Simulation summary

rhombohedral Cs$_3$Au$_3$P$_2$ in R$\bar{3}$m, #166, +2.25% uniaxial deformation along [11$\bar{2}$0] by rev-vdW-DF2 (remark: without LO-TO splitting) => highest phonon wavenumber at q = 0 (without LO–TO splitting) 303 cm⁻¹
tetragonal Rb$_2$GeF$_4$Br$_2$ in I4/mmm, #139 by GGA-PBEsol (remark: without LO-TO splitting) => highest phonon wavenumber at q = 0 (without LO–TO splitting) 552 cm⁻¹
tetragonal AgAl$_7$ in P4/mmm, #123 by GGA-PBEsol (remark: without LO-TO splitting) => highest phonon wavenumber at q = 0 (without LO–TO splitting) 310 cm⁻¹
tetragonal LaTaO$_4$ (lanthanum tantalate) in I4$_1$/amd, #141 by vdW-DF-cx (remark: without LO-TO splitting) => highest phonon wavenumber at q = 0 (without LO–TO splitting) 892 cm⁻¹; vs experiment: LaTaO4 (P21/c): highest zone-centre phonon 832 cm⁻¹ (polycrystal, 97.5% dense, infrared reflectivity fit)
monoclinic AgCuSn in Cc, #9 by PET-OMat-S (machine-learned potential) (remark: without LO-TO splitting) => highest phonon wavenumber at q = 0 (without LO–TO splitting) 155 cm⁻¹
ScAgZnAl in F-43m, +1% biaxial strain in the (001) plane by MACE-MPA-0 (machine-learned potential) (remark: without LO-TO splitting) => highest phonon wavenumber at q = 0 (without LO–TO splitting) 231 cm⁻¹
monoclinic K$_2$ThCu$_2$S$_4$ in C2/m, #12, pressure: 1.5 GPa by GGA-PBEsol (remark: without LO-TO splitting) => highest phonon wavenumber at q = 0 (without LO–TO splitting) 316 cm⁻¹
orthorhombic GdScO$_3$ (gadolinium scandate) in Pnma, #62, -3% uniaxial deformation along [001] by HISS (remark: without LO-TO splitting) => highest phonon wavenumber at q = 0 (without LO–TO splitting) 698 cm⁻¹; vs experiment: unstrained GdScO3 (Pnma): highest zone-centre phonon 669 cm⁻¹ (single crystal, polarized Raman scattering at room temperature)
CsCl-type CoFe, -1.2% biaxial strain parallel to (110) by MACE-MPA-0 (machine-learned potential) (remark: without LO-TO splitting) => highest phonon wavenumber at q = 0 (without LO–TO splitting) 237 cm⁻¹
NaIBr6 in R-3 by r²SCAN (remark: without LO-TO splitting) => highest phonon wavenumber at q = 0 (without LO–TO splitting) 205 cm⁻¹
monoclinic Sc$_5$Pd in C2/m, #12 by r²SCAN (remark: without LO-TO splitting) => highest phonon wavenumber at q = 0 (without LO–TO splitting) 232 cm⁻¹
rhombohedral Mg$_4$ZnSe$_5$ in R$\bar{3}$m, #166 by r²SCAN (remark: without LO-TO splitting) => highest phonon wavenumber at q = 0 (without LO–TO splitting) 333 cm⁻¹
orthorhombic Sr$_2$CuO$_3$ (distrontium cuprate) in Immm, #71, +1% uniaxial deformation along [001] by GGA-PBEsol (remark: without LO-TO splitting) => highest phonon wavenumber at q = 0 (without LO–TO splitting) 534 cm⁻¹
InPb in P4/mmm by SevenNet-0 (machine-learned potential) (remark: without LO-TO splitting) => highest phonon wavenumber at q = 0 (without LO–TO splitting) 65 cm⁻¹
2H-niobium disulfide, under biaxial strain of +2.4% in the (0001) plane, other dimensions fixed by rVV10 (remark: without LO-TO splitting) => highest phonon wavenumber at q = 0 (without LO–TO splitting) 362 cm⁻¹; vs experiment: unstrained NbS2 (3-layer polytype, R3m): highest zone-centre phonon 450 cm⁻¹ (Raman spectroscopy)
NaBO2 in C2/c by MACE-MPA-0+D3(BJ) (machine-learned potential) (remark: without LO-TO splitting) => highest phonon wavenumber at q = 0 (without LO–TO splitting) 1096 cm⁻¹